Fe substituting for Mn in LaMnF5 in C2/c (1 in 4) was studied in DFT-HSE06 (remark: not the ground state), where its calculated maximum bandgap in the neighbourhood of the Fermi energy equals 4.184 eV, its calculated ε(lowest unoccupied) − ε(highest occupied) equals 4.184 eV, its net spin magnetisation per cell equals 19 Bohr magnetons and its largest on-site spin moment equals 4.422 Bohr magnetons.
Within r²SCAN+rVV10, the Cu_Ag defect (next to 3 Te) in hexagonal ordered RbAgSe₀.₅Te₀.₅ in No. 187 (site fraction 1/8) is found to have a calculated maximum bandgap in the neighbourhood of the Fermi energy of 0.299 eV and a calculated ε(lowest unoccupied) − ε(highest occupied) of 0.299 eV.
Measurements on GaAs (sphalerite, F-43m) find a band gap of 1.43 eV (at Γ). 2H-gallium(III) arsenide was studied in DFT (LDA), where its calculated maximum bandgap in the neighbourhood of the Fermi energy equals 0.241 eV and its calculated ε(lowest unoccupied) − ε(highest occupied) equals 0.241 eV.
Experiment gives undoped CuSiO3 (dehydrated dioptase, R-3) a band gap of 3.52 eV (powder, 300 K, UV-VIS reflectance). Se substituting for Cu in CuSiO3 in Pmma (1 in 8) was studied in DFT-HSE06 (remark: not the ground state; doubtful), where its calculated maximum bandgap in the neighbourhood of the Fermi energy equals 2.486 eV.
Within DFT-HSE06, rhombohedral Sc₂CoSnO₆ in No. 146 is found to have a calculated maximum bandgap in the neighbourhood of the Fermi energy of 3.977 eV, a calculated ε(lowest unoccupied) − ε(highest occupied) of 3.977 eV and a largest on-site spin moment of 2.688 Bohr magnetons.
Within HSE06+D3(BJ), orthorhombic ordered ScSBr₀.₅I₀.₅ in No. 25 is found to have a calculated maximum bandgap in the neighbourhood of the Fermi energy of 2.711 eV and a calculated ε(lowest unoccupied) − ε(highest occupied) of 2.711 eV.
Experimentally, undoped ScVO4 (I41/amd) has an optical gap of 3.49 eV (77 K, lowest band of the luminescence excitation spectrum). Cu substituting for V in scheelite-type ScVO4 in I41/a (1 in 10) was studied in DFT-HSE06, where its calculated maximum bandgap in the neighbourhood of the Fermi energy equals 1.393 eV, its calculated ε(lowest unoccupied) − ε(highest occupied) equals 0.344 eV, its net spin magnetisation per cell equals 2 Bohr magnetons and its largest on-site spin moment equals 0.513 Bohr magnetons.
The neutral V_Si defect (site 1 of 2) in tetragonal LuSi₂NbO₈ in No. 82 (60 atoms/cell) was studied in DFT-HSE06, where its calculated maximum bandgap in the neighbourhood of the Fermi energy equals 2.595 eV, its calculated ε(lowest unoccupied) − ε(highest occupied) equals 2.595 eV, its net spin magnetisation per cell equals 4 Bohr magnetons and its largest on-site spin moment equals 0.759 Bohr magnetons.